{"compound": "Pd3Ga2Sb2", "space_group": "C2/m", "method": "PET-OMat-S (machine-learned potential)", "cell volume per atom [Å³ per atom]": 20}
{"compound": "B1 GaN", "system": "-1.5% (001) biaxial strain", "method": "LDA", "cell volume per atom [Å³ per atom]": 9, "experiment": "unstrained GaN (P63mc): volume 11.52 Å³/atom (diffraction)"}
{"compound": "GeHfCSn", "space_group": "P3m1", "method": "PET-OMAD-S (machine-learned potential)", "cell volume per atom [Å³ per atom]": 19}
{"compound": "Fe2PtNi9", "space_group": "P4/mmm", "system": "+1.5% (100) biaxial strain", "method": "MACE-MPA-0 (machine-learned potential)", "cell volume per atom [Å³ per atom]": 12}
{"compound": "Ti3Mo3C4Si2", "space_group": "P3m1", "system": "+0.8% (0001) biaxial strain", "method": "PBEsol", "cell volume per atom [Å³ per atom]": 12}
{"compound": "Pb3SnRu2O9", "space_group": "P4/mmm", "system": "+3% biaxial strain in the (001) plane", "method": "PET-OMat-S (machine-learned potential)", "cell volume per atom [Å³ per atom]": 14}
{"compound": "LaNiBN", "space_group": "P4/nmm", "system": "+3% (100) biaxial strain", "method": "PET-MAD-S 1.6 (machine-learned potential)", "cell volume per atom [Å³ per atom]": 13, "experiment": "unstrained LaNiBN (P4/nmm): volume 13.29 Å³/atom (diffraction)"}
{"compound": "CoBi", "space_group": "P6_3/mmc", "method": "AM05", "cell volume per atom [Å³ per atom]": 18}
{"compound": "Si6Ge3CSn2", "space_group": "Cm", "system": "-1.5% (001) biaxial strain", "method": "GFN1-xTB (tight binding)", "cell volume per atom [Å³ per atom]": 22}
{"compound": "4H-SiC", "space_group": "P63mc", "system": "at 4 GPa", "method": "PBEsol", "cell volume per atom [Å³ per atom]": 10, "experiment": "SiC (R3m) at ambient pressure: volume 10.36 Å³/atom (diffraction)"}
{"compound": "Pb3Nb2O8", "space_group": "C2", "method": "PET-OMat-S (machine-learned potential)", "cell volume per atom [Å³ per atom]": 18}
{"compound": "CuFe2Co2Ni7", "space_group": "P-4m2", "method": "EAM (force field)", "cell volume per atom [Å³ per atom]": 11}
{"compound": "Be3AlPBi2", "space_group": "P-6m2", "method": "PET-MAD-S 1.6 (machine-learned potential)", "cell volume per atom [Å³ per atom]": 20}
{"compound": "CdLiBi", "space_group": "P4/nmm", "method": "rev-vdW-DF2", "cell volume per atom [Å³ per atom]": 24}
{"compound": "B1 AgF", "method": "r²SCAN+D4", "cell volume per atom [Å³ per atom]": 15, "experiment": "volume 14.89 Å³/atom (diffraction)"}
{"compound": "Ca3CdCu2O6", "space_group": "P2/m", "method": "PBE", "cell volume per atom [Å³ per atom]": 13}
{"compound": "NbMoGe2Si2", "space_group": "Pm", "system": "-0.75% biaxial strain in the (001) plane", "method": "PET-OMat-S (machine-learned potential)", "cell volume per atom [Å³ per atom]": 16}
{"compound": "TiCoSi4", "space_group": "Amm2", "method": "r2SCAN", "cell volume per atom [Å³ per atom]": 13}
{"compound": "GeSiN2O", "space_group": "Cc", "system": "-1.5% (010) biaxial strain", "method": "PET-OMAD-S (machine-learned potential)", "cell volume per atom [Å³ per atom]": 13}
{"compound": "PdCo2Si6", "space_group": "P-3m1", "method": "LDA", "cell volume per atom [Å³ per atom]": 13}
{"compound": "L12 TiZn3", "space_group": "Pm-3m", "method": "PBEsol", "cell volume per atom [Å³ per atom]": 14, "experiment": "volume 15.20 Å³/atom (diffraction)"}
{"compound": "HfTi2Nb2N5", "space_group": "R3m", "system": "-1% [0001] uniaxial strain", "method": "MACE-MPA-0 (machine-learned potential)", "cell volume per atom [Å³ per atom]": 11}
{"compound": "ordered CsGeBr1.5I1.5", "space_group": "Pmmm", "system": "under an applied pressure of 1.5 GPa", "method": "LDA", "cell volume per atom [Å³ per atom]": 33}
{"compound": "Ca2SiO4", "space_group": "P6_3mc", "method": "SevenNet-0 (machine-learned potential)", "cell volume per atom [Å³ per atom]": 14, "experiment": "Ca2SiO4 (P21/c): volume 14.02 Å³/atom (298 K, diffraction)"}